DFT results

alpha-O3W in P4/nmm, no. 129 / SevenNet-0 (machine-learned potential) / lowest optical phonon at the zone centre (negative if imaginary) -33.06 cm⁻¹
TlGaTi2S6 in Pmm2 / RPBE (remark: doubtful: the gap is so narrow that the bands may be inverted) / mean electron effective mass 0.84 m_e
PtCoO2 in R-3m, -0.75% biaxial strain in the (0001) plane / DFT (PBE) / mean Fermi velocity 5.369 10⁵ m/s / energy relative to the unstrained cell 1.740 meV/atom / mean in-plane stress, positive in tension -3.181 GPa
FeGaMn in P6_3/mmc, no. 194 / MACE-MPA-0 (machine-learned potential) / bulk modulus 125 GPa
Ru in Fm-3m, no. 225 / RPBE / bulk modulus 292 GPa; vs experiment: Ru (hcp, P63/mmc): bulk modulus = 320.8 GPa
Ga3Gd2Ge4 in Cmce, no. 64 / PBE+U / net magnetic moment 0.0 μB/atom
rhombohedral perovskite KNbO3, uniaxial strain ∥ [11-20]: +0.5% / RPBE (remark: doubtful) / hole mass (harmonic mean over directions) 1.685 m_e
Ba2O9SrTi3 in Amm2, no. 38 / rigid-ion Morse (force field) (remark: doubtful; without LO-TO splitting) / highest zone-center phonon frequency 694 cm-1
NO2SbSr in I4/mcm, no. 140 / DFT (LDA) / volume 13 Å³/atom
MgGeSe3, sheet, on the lattice of CdGeSe3 / DFT (PBEsol) / mean distance to the nearest neighbour 2.596 Å / height between the outermost atoms 6.414 Å / mean distance from the Mg site to its 6 nearest neighbours 2.739 Å
O4SiSn in P2_1, no. 4 / MACE-MPA-0 (machine-learned potential) / volume 16 Å³/atom
CoCuNi in P3m1, no. 156 / DFT (PBEsol) / computed band gap 0.0 eV
LuAl3O6 in R3 / MACE-MPA-0 (machine-learned potential) (remark: without LO-TO splitting) / highest zone-center phonon frequency 713 cm-1
AlGa2LuO6 in R3, no. 146, uniaxial strain ∥ [0001]: +1% / DFT (r2SCAN) / mean electron effective mass 0.32 m_e
Cd2InO in Cmcm / MACE-MPA-0 (machine-learned potential) (remark: without LO-TO splitting) / highest zone-center phonon frequency 296 cm-1
YSc2InN4 in I-4m2, -1% uniaxial strain along [110] / DFT (PBEsol) (remark: doubtful) / static dielectric constant 67
O4ScTa in Pnc2, no. 30 / SevenNet-l3i5 (machine-learned potential) / volume 12 Å³/atom
HfNbO6Pb2 in Fm-3m, no. 225 / MACE-MPA-0 (machine-learned potential) / volume 14 Å³/atom
AsBi3Se6, atomically thin sheet, uniaxial strain of +4.8% parallel to the shortest primitive vector, no Poisson relaxation / PET-MAD-S 1.6 (machine-learned potential) / energy relative to the unstrained cell 11.53 meV/atom / uniaxial stress, positive in tension 2.611 N/m
Ruddlesden–Popper O7Ru2Sr3 in I4/mmm, no. 139, uniaxial strain ∥ [001]: -3.6% / MACE-MPA-0 (machine-learned potential) / volume 13 Å³/atom; vs experiment: unstrained O7Ru2Sr3 (I4/mmm): volume = 12.96 Å³/atom (diffraction)
GaB2N2P in Amm2 / PBE0 / computed band gap 2.3 eV
Co4Ni2Ru in Cm, no. 8, biaxial ε∥ = +1.6%, (010) plane / DFT (LDA) / density of states within about 0.2 eV of the Fermi level 1.401 states/eV per atom / spin polarisation near the Fermi level -24.31 % / largest spin moment on one atom 1.475 μB
AgCoO2 in R-3m, +1.5% uniaxial strain along [0001], other dimensions held / CHGNet 0.3.0+D3(BJ) (machine-learned potential) / energy relative to the unstrained cell 2.512 meV/atom / uniaxial stress, positive in tension 4.093 GPa
TaNb3N4 in Pm / DFT (PBE) / lowest optical phonon at the zone centre (negative if imaginary) 103.1 cm⁻¹